Simulation summary

With r²SCAN, we obtain for N₆NaZr₄ (Cmcm) a volume of 13 Å³/atom.
With r²SCAN, we obtain for Ir₃Sn₂Y (P6mm) a volume of 20 Å³/atom.
Calculations on RbH₃C₄O₄Cl₄ (P1̄) with HSE06+D3 yield a volume of 16 Å³/atom. In experiments on it, the volume is 16.44 Å³/atom (295 K, diffraction).
With r²SCAN+rVV10, we obtain for ordered Ge₀.₂₅Si₀.₇₅ (I4̄2d) a volume of 21 Å³/atom.
With r²SCAN, we obtain for SnSO₄ (stannous sulfate) (Cmcm) a volume of 15 Å³/atom. When SnSO4 (Pnma) is measured, the volume is 13.87 Å³/atom (diffraction).
Calculations on Be₁₆Pd₃Zn₅ (P4̄3m) with revTPSS yield a volume of 10 Å³/atom.
With r²SCAN, we obtain for FeHfSn (P6₃mc) a volume of 19 Å³/atom.
With LDA, we obtain for Cd₄Hf₆N₃Tl₂ (C2/m) a volume of 17 Å³/atom.
With r²SCAN+rVV10, we obtain for Al₃Ga₂KRu₄ (P4/nmm) a volume of 19 Å³/atom.
Calculations on AlGe₃Pt₂Rh₂ (Pm) with r²SCAN yield a volume of 16 Å³/atom.
With r²SCAN+rVV10, we obtain for Ge₂YZr (Pbcm) a volume of 20 Å³/atom.
With r²SCAN, we obtain for ORbSc₂Te₂ (P4/mmm) a volume of 27 Å³/atom.
With r²SCAN, we obtain for Ni3B (Pnma) a volume of 9 Å³/atom. In experiments on it, the volume is 9.48 Å³/atom (293 K, diffraction).
Calculations on Cu₃O₄Tl (P4/mmm) with r²SCAN+U+rVV10 yield a volume of 15 Å³/atom.
Calculations on PdRuSbTe₃ (Pca2₁) with r²SCAN+rVV10 yield a volume of 23 Å³/atom.
With r²SCAN+rVV10, we obtain for Mg2CoAl3O8 (R-3m) a volume of 9 Å³/atom.